Calculated properties

At the GFN1-xTB (tight binding) level, SiC (space group P3m1, #156) shows a mean density of states in a window of roughly ±0.2 eV centred on E_F of 0.251 states/eV per atom.

According to DFT (PBEsol), beta-tin Si (ε = +4.5% along [110], all other strain components zero) has a mean density of states in a window of roughly ±0.2 eV centred on E_F of 0.372 states/eV per atom, a ⟨v_F⟩ of 12.72 10⁵ m/s, an E_strain of 18.67 meV per atom and a uniaxial normal stress (compression negative) of 8.285 GPa.

According to PBE+D3(BJ), fcc Cu has a mean density of states in a window of roughly ±0.2 eV centred on E_F of 0.296 states/eV per atom and a ⟨v_F⟩ of 10.94 10⁵ m/s.

According to PBE+D3(BJ), Cd3PBi (space group Cmme) (at 2 GPa) (remark: doubtful) has a mean density of states in a window of roughly ±0.2 eV centred on E_F of 0.314 states/eV per atom.

At the DFT (PBEsol) level, La3In (space group P63/mmc) (-3.6% biaxial strain in the (10-10) plane) shows a mean density of states in a window of roughly ±0.2 eV centred on E_F of 1.208 states/eV per atom, an E_strain of 18.69 meV per atom and an average in-plane stress (tensile positive) of -2.711 GPa.

At the DFT (PBE) level, AgSbS2 (space group Pmmm, #47) (+2.4% (001) biaxial strain) shows a mean density of states in a window of roughly ±0.2 eV centred on E_F of 0.561 states/eV per atom and a ⟨v_F⟩ of 5.062 10⁵ m/s.

At the DFT (PBEsol) level, Mn2OSe (space group R-3m) (at 5 GPa) shows a mean density of states in a window of roughly ±0.2 eV centred on E_F of 0.460 states/eV per atom, a ⟨v_F⟩ of 3.457 10⁵ m/s, a spin polarisation in the vicinity of the Fermi level of -13.09 % and a maximum local spin moment of 3.396 μ_B.

According to r2SCAN meta-GGA, WNbCSi (space group R3m, #160) (+2.4% (0001) biaxial strain) has a mean density of states in a window of roughly ±0.2 eV centred on E_F of 0.674 states/eV per atom, a ⟨v_F⟩ of 4.048 10⁵ m/s, an E_strain of 8.290 meV per atom and an average in-plane stress (tensile positive) of 4.641 GPa.

According to r2SCAN meta-GGA, Sn2Si3C5 (space group R3m) has a mean density of states in a window of roughly ±0.2 eV centred on E_F of 0.135 states/eV per atom.

At the DFT (PBEsol) level, orthorhombic NiSi (space group Pnma, #62) (5 GPa) shows a mean density of states in a window of roughly ±0.2 eV centred on E_F of 0.243 states/eV per atom.

According to DFT (PBE), CrCoNi2B4 (space group Pm) (+1.5% biaxial strain in the (001) plane, other dimensions held) has a mean density of states in a window of roughly ±0.2 eV centred on E_F of 0.505 states/eV per atom, an E_strain of 6.782 meV per atom and an average in-plane stress (tensile positive) of 8.825 GPa.

At the revPBE level, CoFe (space group R-3m, #166) (in the PtFe lattice) shows a mean density of states in a window of roughly ±0.2 eV centred on E_F of 1.156 states/eV per atom, a ⟨v_F⟩ of 2.677 10⁵ m/s, a spin polarisation in the vicinity of the Fermi level of -72.12 % and a maximum local spin moment of 2.856 μ_B. Experiment gives unstrained Fe0.5Co0.5 (alloy) an ordered moment of 2.9 μB (for Fe, neutron diffraction).

According to DFT (PBE), Sn2CSi (space group R3m, #160) (-1% (0001) biaxial strain) has a mean density of states in a window of roughly ±0.2 eV centred on E_F of 0.224 states/eV per atom, a ⟨v_F⟩ of 3.820 10⁵ m/s, an E_strain of 2.292 meV per atom and an average in-plane stress (tensile positive) of -1.474 GPa.

According to PBE+D3(BJ), CoSnH3 (space group Cmcm, #63) (ε = +3% along [001], all other strain components zero) has a mean density of states in a window of roughly ±0.2 eV centred on E_F of 0.405 states/eV per atom, an E_strain of 2.542 meV per atom and a uniaxial normal stress (compression negative) of 2.882 GPa.

At the r2SCAN meta-GGA level, WP (space group P6_3/mmc, #194) shows a mean density of states in a window of roughly ±0.2 eV centred on E_F of 0.894 states/eV per atom and a total energy with respect to the WC structure type of 678.1 meV per atom.

At the PBE+D3(BJ) level, PdNiTe4 (space group P2/m, #10) (-3% (001) biaxial strain) shows a mean density of states in a window of roughly ±0.2 eV centred on E_F of 0.480 states/eV per atom, an E_strain of 15.02 meV per atom and an average in-plane stress (tensile positive) of -3.670 GPa.

At the WC level, AgAu4Al (space group P-6m2, #187) shows a mean density of states in a window of roughly ±0.2 eV centred on E_F of 0.285 states/eV per atom.

According to DFT (PBE), ordered Hf0.75Zr0.25 (space group Pmm2, #25) (-1.2% (010) biaxial strain) has a mean density of states in a window of roughly ±0.2 eV centred on E_F of 0.828 states/eV per atom and a ⟨v_F⟩ of 3.199 10⁵ m/s.

According to r2SCAN meta-GGA, osbornite (TiN) has a mean density of states in a window of roughly ±0.2 eV centred on E_F of 0.407 states/eV per atom, a ⟨v_F⟩ of 7.294 10⁵ m/s, an arithmetic mean of the Voigt and Reuss shear moduli of 199.2 GPa, a VRH Young's modulus of 487.8 GPa, a C11 of 611.3 GPa and a C12 of 136.7 GPa. In the lab, it shows a shear modulus of 176.2 GPa, a Young's modulus of 440 GPa, a C11 of 625 GPa (cubic) and a C12 of 165 GPa (cubic).

At the DFT (PBE) level, CdBe2Ge2 (space group P4/nmm, #129) shows a mean density of states in a window of roughly ±0.2 eV centred on E_F of 0.201 states/eV per atom.

At the DFT (PBEsol) level, Mg3Au (space group P63/mmc) (+1.6% biaxial strain in the (0001) plane) shows a mean density of states in a window of roughly ±0.2 eV centred on E_F of 0.318 states/eV per atom, an E_strain of 4.537 meV per atom and an average in-plane stress (tensile positive) of 2.306 GPa.

According to WC, NiCuSn8 (space group C222) has a mean density of states in a window of roughly ±0.2 eV centred on E_F of 0.390 states/eV per atom.

According to revTPSS, FeNi (space group Pm-3m) has a mean density of states in a window of roughly ±0.2 eV centred on E_F of 1.397 states/eV per atom, a spin polarisation in the vicinity of the Fermi level of -78.80 % and a maximum local spin moment of 2.785 μ_B. Experiment gives FeNi (alloy, Fm-3m) an ordered moment of 2.6 μB (for Fe, neutron diffuse scattering).

According to PBE+rVV10L, B2 CuZr (uniaxially strained by +1% along [110]) has a mean density of states in a window of roughly ±0.2 eV centred on E_F of 1.359 states/eV per atom and a ⟨v_F⟩ of 2.978 10⁵ m/s.